1. monoclinic PdRhCo₄Pt₂ (P2/m): WC (remark: doubtful: it includes the strain energy of another functional's geometry) formation energy 0.04 eV/atom
2. InAlO3 (P63/mmc), +1% biaxial strain in the (10-10) plane: r2SCAN meta-GGA (remark: without LO-TO splitting) top zone-centre optical mode 761 cm^-1
3. B2 PdCu: DFT (PBE) atomic volume 13.7 Å³/atom; vs lab value: volume 13.34 Å³/atom (diffraction)
4. SiO2 (P6222), +0.75% shear strain between [1-100] and [11-20]: HSE06@PBE calculated band gap 7.49 eV; vs lab value: unstrained SiO2 (phase not stated): band gap 9.0 eV (300 K)
5. BaIn2HfO6 (P4/mmm): DFT (PBEsol) density 7.862 g cm⁻³, average nearest-neighbor distance ⟨d_NN⟩ 2.195 Å, a-axis length 4.017 Å, lattice parameter c 8.397 Å, In-site bond length averaged over the 6 nearest neighbours 2.077 Å
6. Cu2Ti3TeP6O24 (R3), +3% biaxial strain in the (0001) plane: r2SCAN meta-GGA (0001) out-of-plane strain -3.146 %
7. tistarite (Ti₂O₃), +1% uniaxial strain along [11-20], other dimensions held: PET-OMat-S (machine-learned potential) energy relative to the unstrained structure 0.953 meV per atom, uniaxial stress σ (positive in tension) 2.836 GPa
8. B2 AlIr (Pm-3m): r²SCAN+SOC atomic volume 13.4 Å³/atom
9. tetragonal TaTiRu₂ (P4/mmm), +3% biaxial strain in the (100) plane: DFT (PBEsol) calculated band gap 0.00 eV
10. rhombohedral Mg₂TiGeO₆ (R3), +1.6% uniaxial strain along [0001], other dimensions held: DFT-LDA calculated minimum vertical band gap 3.186 eV
11. trigonal Zn₂Mn₂SeTe₃ (P3m1), on the lattice of Cd2Mn2SeTe3: WC net magnetization 1.23 Bohr magnetons per atom
12. orthorhombic W₂TiVS₈ (Cmm2): DFT-LDA near-Fermi-level density of states (DOS, window half-width ≈ 0.4 eV) 0.594 states/eV per atom
13. zinc-blende GaAs (F-43m), +3% biaxial strain in the (001) plane, other dimensions held: DFT (PBEsol) (remark: without LO-TO splitting) top zone-centre optical mode 244 cm^-1; vs lab value: unstrained GaAs (F-43m): highest zone-centre phonon 268.2 cm⁻¹ (far-infrared ellipsometry)
14. HfTiCN (P4/mmm): MS2 atomic volume 10.9 Å³/atom
15. monoclinic W₃Ti₄MoSi₈ (Pm), +1.6% biaxial strain in the (010) plane, other dimensions held: DFT (PBEsol) calculated band gap 0.00 eV
16. rhombohedral LaYCr₂O₆ (R3), +2% uniaxial strain along [0001]: r²SCAN+rVV10 net magnetization 0.00 Bohr magnetons per atom
17. monoclinic GeSi₃ (Pm): DFT (PBEsol) (remark: without LO-TO splitting) top zone-centre optical mode 494 cm^-1; vs lab value: Si0.75Ge0.25 (diamond-type random alloy, Fd-3m): highest zone-centre phonon 502 cm⁻¹ (film, 300 K, Raman scattering)
18. In3AlN4 (Pm), -3% biaxial strain in the (001) plane: LAK harmonic mean of the directional hole effective masses 0.384 m_e
19. CdHg2S3 (P3m1): MACE-MPA-0 (machine-learned potential) VRH shear modulus G 14.83 GPa, E_Hill 40.44 GPa, stiffness matrix element C11 76.44 GPa, stiffness matrix element C12 39.33 GPa, stiffness matrix element C13 33.52 GPa, stiffness matrix element C33 79.60 GPa
20. monoclinic Hg₂MgZn₃Se₆ (Cc): DFT (PBE) m_e* 0.06 m_e
21. hexagonal GaP: DFT (PBE) lowest zone-center optical phonon frequency (negative if imaginary) 77.25 cm^-1
22. rhombohedral Hf₂CN (R3̄m), +1.5% uniaxial strain along [0001]: SevenNet-l3i5 (machine-learned potential) energy relative to the unstrained structure 2.750 meV per atom, uniaxial stress σ (positive in tension) 4.856 GPa
23. tetragonal TlScF₄ (P4/mmm), +3% uniaxial strain along [001], other dimensions held: PBE0 calculated minimum vertical band gap 6.672 eV
24. Al6N5P (P3m1): PET-OMAD-S (machine-learned potential) atomic volume 11.7 Å³/atom